Computed values

Sc2InN3 (P-3m1), -3.6% (0001) biaxial strain, out-of-plane dimension fixed
functional: GW (G0W0 from r2SCAN)
calculated minimum direct energy gap: 3.132 eV

PtSeO4 (I-4), in the unit cell of PtSO4
functional: B1WC
calculated minimum direct energy gap: 3.042 eV

ordered W0.5Mo0.5S2 (P-6m2)
functional: GFN1-xTB (tight binding)
remark: doubtful: it relaxed to a cell whose proportions differ from the given one's by over 8%
calculated minimum direct energy gap: 1.123 eV
observed: W0.5Mo0.5S2 (alloy, P63/mmc): smallest direct gap 1.92 eV (80 K, reflectance)

ordered Sn0.5Ge0.5 (C2/m), external pressure of 6 GPa
functional: HSE06 hybrid DFT
calculated minimum direct energy gap: 0.612 eV